Within HSE06@PBE, As2Ga3P (P3m1, trigonal) (ordered P3m1 structure with 33% unlike-atom pairs) is found to have a theoretical Eg (direct) of 1.448 eV.
Within DFT (PBEsol), CaCo4Si4Zr (C2/m, monoclinic) (uniaxial [010] strain of -2.25%, laterally clamped) (remark: doubtful: the average over energy may be far from the value at the Fermi level itself, and can even change the other way) is found to have an electronic density of states near the Fermi level (within about 0.2 eV) of 0.533 states/eV per atom.
Within r²SCAN+D3(BJ), Se (P3121, trigonal) (uniaxial [0001] strain of +1.5%, laterally clamped) (remark: doubtful: it relaxed to a cell whose proportions differ from the given one's by over 8%) is found to have an electron band mass of 0.21 m_e.
Within GW (G0W0@LDA), wurtzite AsGa is found to have a theoretical band gap of 0.9 eV. Experimentally, AsGa (phase not stated) has a band gap of 1.42 eV (crystalline material).
C2Hf3Mo3N4 (P3m1, trigonal) was studied in r2SCAN meta-GGA, where its electronic density of states near the Fermi level (within about 0.4 eV) equals 0.385 states/eV per atom.
AlAsInSb (P3m1, trigonal) was studied in r2SCAN meta-GGA (remark: doubtful: the gap is so narrow that the bands may be crossed or inverted), where its theoretical Eg (direct) equals 0.034 eV.
BaMnSn2 (I4/mmm, tetragonal) was studied in DFT (PBEsol), where its V/N equals 29 Å³ per atom.
Within DFT (PBE), Co6Dy3Sn5 (Immm, orthorhombic) is found to have an a of 4.301 angstrom, a unit-cell parameter b of 9.688 angstrom and a cell parameter along the c axis of 12.36 angstrom. Experiment gives it a = 4.303 Å (polycrystal, X-ray diffraction, on the paper's own axes).
Within DFT (PBEsol), Ba2O6PbZr (Fm-3m, cubic) is found to have a V/N of 15 Å³ per atom.
HfTiSi2 (Cmmm) (at 10 GPa) was studied in DFT (PBEsol), where its a equals 3.675 angstrom, its unit-cell parameter b equals 4.242 angstrom, its cell parameter along the c axis equals 7.490 angstrom, its density ρ equals 8.037 g/cm3, its avg. NN distance rNN equals 2.590 angstrom and its shortest Si nearest-neighbour distance equals 2.555 angstrom.
ReSSe3Ti (P3m1, trigonal) (keeping the NbReSSe3 lattice) was studied in PBE+D3(BJ), where its net spin moment equals 0.0 μB per atom.
Cl3Cu4I (P-43m, cubic) ((111)-plane biaxial strain: -2%) was studied in PBE0 (remark: doubtful: the pseudopotential, basis or grid may have caused an error), where its theoretical band gap equals 2.3 eV.
GaN was studied in LAK (remark: without LO-TO splitting), where its highest Γ-point phonon frequency equals 691 1/cm. Measurements on it find a highest zone-centre phonon of 692 cm⁻¹ (300 K, inelastic x-ray scattering).
Ag10KY (P6/mmm, hexagonal) was studied in PET-OMAD-S (machine-learned potential) (remark: without LO-TO splitting), where its highest Γ-point phonon frequency equals 231 1/cm.
Within DFT (PBE), SeSnTe (P3m1, trigonal) is found to have an electronic density of states near the Fermi level (within about 0.2 eV) of 0.516 states/eV per atom and a mean Fermi velocity ⟨vF⟩ of 7.210 10⁵ m/s.
Ge3Sn4Zr (P3m1, trigonal) was studied in rSCAN (remark: doubtful: it includes the strain energy of another functional's geometry), where its heat of formation equals 0.2 eV per atom.
Within DFT-LDA, 3C-SiC (F-43m) is found to have a total energy with respect to the R3m structure of 1.16 meV per atom.
Within PBE+D3(BJ), HfSn3Te8 (P-3m1, trigonal) is found to have a V/N of 30 Å³ per atom.
AlBNP (R3m, rhombohedral) was studied in DFT-LDA, where its theoretical Eg (direct) equals 1.600 eV.
Within PW91, L12 MnPt3 (Pm-3m, cubic) is found to have an electronic density of states near the Fermi level (within about 0.2 eV) of 0.813 states/eV per atom, a mean Fermi velocity ⟨vF⟩ of 3.890 10⁵ m/s, a spin polarization ratio near the Fermi energy of 21.71 % and a highest spin moment of any atom of 3.860 μB. In experiments on it, the ordered moment is 3.6 μB (for Mn).
HfPd3 (R-3m, rhombohedral) was studied in r2SCAN meta-GGA, where its V/N equals 16 Å³ per atom. As measured, HfPd3 (P63/mmc) has a volume of 15.57 Å³/atom (diffraction).
N2SnTi4Zn (P-6m2, hexagonal) was studied in PET-OMAD-S (machine-learned potential), where its K0 equals 140 GPa.
Pb5S4Se2Zn (C2/m, monoclinic) was studied in rSCAN (remark: doubtful: it includes the strain energy of another functional's geometry), where its heat of formation equals -0.6 eV per atom.
D019 Al3Y ((0001)-plane biaxial strain: -1.2%) was studied in r2SCAN meta-GGA, where its theoretical band gap equals 0.0 eV.